{"formula": "rhombohedral Na₂NbO₆Ta", "sg": "R3", "case": "under biaxial strain of +1.5% in the (0001) plane", "xc": "PET-OMat-S (machine-learned potential)", "energy difference ΔE with respect to the unstrained lattice [meV/atom]": 5.071, "mean biaxial stress (tension positive) [GPa]": 3.941}
{"formula": "Ba3Al2Pb2", "sg": "Immm", "xc": "vdW-DF-C09", "min. optical phonon freq. at Γ (imag. as negative) [cm^-1]": 33.11}
{"formula": "AuCu2Pt", "sg": "F-43m", "xc": "SevenNet-l3i5 (machine-learned potential)", "second-order elastic constant C11 [GPa]": 121.4, "second-order elastic constant C12 [GPa]": 159.8, "second-order elastic constant C44 [GPa]": 37.02}
{"formula": "WS3", "sg": "P-421m", "xc": "rev-vdW-DF2", "hole effective mass (harmonic mean over directions) [m_0]": 1.068}
{"formula": "GaP", "case": "+2% biaxial (110) strain at constant perpendicular cell length", "xc": "PW91", "remark": "without LO-TO splitting", "maximum zone-center phonon frequency (no LO-TO splitting) [cm^-1]": 340, "expt.": "unstrained GaP (zinc blende, F-43m): highest zone-centre phonon 367.3 cm⁻¹ (300 K, Raman scattering)"}
{"formula": "Au4AgPdSn2", "sg": "R3m", "xc": "LAK", "remark": "doubtful: it includes the strain energy of another functional's geometry", "ΔE_f [eV atom⁻¹]": 0.07}
{"formula": "hexagonal MoTe₄W", "sg": "P6̄m2", "xc": "LDA", "ΔE_f [eV atom⁻¹]": -0.22}
{"formula": "monoclinic Co₇Cu", "sg": "C2/m", "case": "uniaxially strained by +1% along [001]", "xc": "PBEsol", "theoretical band gap [eV]": 0.00}